| formula | space group | case | functional | remark | result | observed |
|---|---|---|---|---|---|---|
| BaCdIn₃ | #119 | - | DFT-PBEsol | - | formation energy per atom -0.39 eV/atom | - |
| B2 NiMn | #221 | +1.5% uniaxial strain parallel to [111] | DFT-r2SCAN | - | magnetic moment 2.42 μB per atom | - |
| LaAgCuZn₃ | #38 | - | DFT-r2SCAN | - | D(E) averaged from about 0.4 eV below to about 0.4 eV above E_F 0.471 states/eV per atom | - |
| CrFeCoGe | #216 | - | PET-OMat-S (machine-learned potential) | - | Hill-averaged shear modulus G_H 59.64 GPa; VRH Young's modulus 156.8 GPa; elastic constant C11 181.7 GPa; elastic constant C12 120.0 GPa; elastic constant C44 92.54 GPa; Voigt-Reuss-Hill Poisson ratio ν_VRH 0.314 | - |
| C11b Zr₂Pd | - | - | r²SCAN-L | - | D(E) averaged from about 0.2 eV below to about 0.2 eV above E_F 0.718 states/eV per atom; mean Fermi velocity ⟨v_F⟩ 3.995 10⁵ m/s | - |
| SrLaAg₂Ga₂ | #164 | - | HSE12 | doubtful: it relaxed to a cell whose proportions differ from the given one's by over 8% | D(E) averaged from about 0.2 eV below to about 0.2 eV above E_F 0.591 states/eV per atom | - |
| TaNbFe | #74 | - | AM05 | doubtful: it includes the strain energy of another functional's geometry | formation energy per atom -0.02 eV/atom | - |
| W₃Ti | #225 | - | DFT-r2SCAN | - | EPC constant λ 0.369; conduction-electron mean free path at room temperature 9.403 nm | - |
| Cs2CaI4 | I4/mmm | - | vdW-DF3-opt2 | - | volume per atom 48.9 Å3/atom | - |
| Si7C | I-42m | at 5 GPa | GLLB-SC | - | computed bandgap energy 0.71 eV | - |
| Sr3PbSe4 | P4/mmm | +1% biaxial strain in the (001) plane, other dimensions held | DFT-PBEsol | - | lowest zone-centre optic mode frequency (negative when imaginary) 27.76 cm⁻¹ | - |
| alumina (Al₂O₃) | #160 | +1.2% (101̄0) biaxial strain | DFT-HSE06 | - | computed bandgap energy 5.96 eV | unstrained Al2O3 (hR10, R-3c): band gap = 8.7 eV (ceramic, >99% purity) |
| Hg₄SSeTe₂ | #160 | - | Stillinger-Weber (force field) | - | bulk modulus B 49 GPa | - |
| YLuZrP₃ | #63 | - | HISS | - | D(E) averaged from about 0.4 eV below to about 0.4 eV above E_F 0.209 states/eV per atom; energy of mixing ΔE_mix (reference states: Y₂ZrP₃ and Lu₂ZrP₃, both in space group I4/mmm) 2.799 meV atom⁻¹ | - |
| RbKS | #216 | - | DFT-PBEsol | doubtful | hole effective mass (harmonic mean over directions) 2.723 m_e | - |
| NbRhGe | #216 | +1% uniaxial strain parallel to [110] | MS0 | - | strain energy E_s 1.122 meV atom⁻¹; uniaxial stress σ (positive in tension) 2.115 GPa | - |
| Cu₃Rh₂Pt | #156 | - | DFT-PBEsol | - | volume per atom 12.9 Å3/atom | - |
| BaCu2As2 | P4/nmm | on the lattice of BaCu2Sb2 | DFT-PBEsol | - | D(E) averaged from about 0.2 eV below to about 0.2 eV above E_F 0.421 states/eV per atom | - |
| indium phosphate (InPO₄) | #141 | - | DFT-PBEsol | - | bulk modulus B 150 GPa | InPO4 (Cmcm): bulk modulus = 97 GPa (powder, synchrotron XRD in a diamond anvil cell) |
| BaRu₂P₂ | #139 | - | DFT-r2SCAN | without LO-TO splitting | highest-frequency Γ mode without LO–TO splitting 382 cm⁻¹ | - |
| Cd₂Al₂Se₃Te₂ | #164 | with the lattice vectors of Mg₂Al₂Se₃Te₂ | DD-r²SCANH | - | computed bandgap energy 2.03 eV | - |
| BeMgSi₂As₄ | #121 | - | BEEF-vdW | - | formation energy per atom -0.18 eV/atom | - |
| Ga₇AlN₄P₄ | #156 | - | PET-OMat-S (machine-learned potential) | - | lowest zone-centre optic mode frequency (negative when imaginary) 41.60 cm⁻¹ | - |
| HfZrMn₄ | #216 | - | DFT-PBEsol | - | D(E) averaged from about 0.2 eV below to about 0.2 eV above E_F 1.074 states/eV per atom; spin polarization around the Fermi energy 36.75 %; Hill-averaged shear modulus G_H 55.82 GPa; VRH Young's modulus 153.6 GPa; elastic constant C11 281.8 GPa; elastic constant C12 168.5 GPa | - |
| CuAl2-type Zr₂Ni | - | - | DFT-r2SCAN | - | lowest zone-centre optic mode frequency (negative when imaginary) 122.8 cm⁻¹ | - |
| Ti₂Ir₃Ga | #123 | - | DFT (LDA) | - | formation energy per atom -0.74 eV/atom | - |
| MoWRh₆ | #187 | - | TM | - | formation energy per atom -0.26 eV/atom | - |
| Bi₄As₂Se₃ | #164 | -3% uniaxial strain parallel to [11̄00] | HSE06+D3 | - | lattice parameter along the a axis 4.071 Å; unit-cell edge length c 16.97 Å; calculated density 8.183 g/cm^3; average distance from each atom to its closest neighbor 2.841 Å; minimum first-shell coordination distance d_min of Se 2.797 Å; distance from Se to its farthest first-shell neighbor 3.071 Å | - |
| Sn2GeSi | Pmm2 | -2.25% uniaxial strain along [010], other dimensions held | BLYP | - | D(E) averaged from about 0.2 eV below to about 0.2 eV above E_F 0.102 states/eV per atom; strain energy E_s 3.932 meV atom⁻¹; uniaxial stress σ (positive in tension) -1.921 GPa | - |
| VFeCoGa | #216 | +1.6% (001) biaxial strain, out-of-plane dimension fixed | DFT-PBEsol | without LO-TO splitting | highest-frequency Γ mode without LO–TO splitting 244 cm⁻¹ | - |
| TiAuIn₂ | #123 | - | MS2 | - | volume per atom 18.7 Å3/atom | - |
| CaCuP | #194 | - | revTPSS | doubtful: it includes the strain energy of another functional's geometry | formation energy per atom -0.84 eV/atom | - |